Computed values

orthorhombic LaGaO3 [Pnma, no. 62]; r2SCAN+D3; electronic dielectric constant 4.63
Y3Fe5O12 [Ia-3d, no. 230]; PBE; volume 12.0 Å3/atom [experiment: volume = 11.85 Å³/atom (diffraction)]
AlSb [F-43m, no. 216]; r2SCAN0; frequency of the highest optical mode at Γ with LO–TO splitting 346 cm^-1; νLO(Γ) 346 cm^-1 [experiment: zone-centre LO phonon = 42.1 meV (single crystal, 300 K, p-type, infrared reflectivity)]
Cs2CrO4 [Pnma, no. 62]; LAK; volume 21.3 Å3/atom [experiment: volume = 20.71 Å³/atom (diffraction)]
haydeeite (Cu3Mg(OH)6Cl2); BEEF-vdW; lattice parameter a 6.379 angstrom; cell length c 5.901 angstrom [experiment: a = 6.273, c = 5.747 Å (293 K, diffraction)]
rutile SnO2 [P42/mnm]; r2SCAN+rVV10, corrected for spin-orbit coupling; calculated band gap 1.82 eV [experiment: band gap = 3.6 eV (n-type)]
beta-pyrochlore CsOs2O6; optB88-vdW; spin magnetic moment of Os 0.00 Bohr magnetons
xenotime YPO4 [I41/amd]; revPBE+D3 (remark: the highest polar mode's); TO phonon frequency at Γ 1027 cm^-1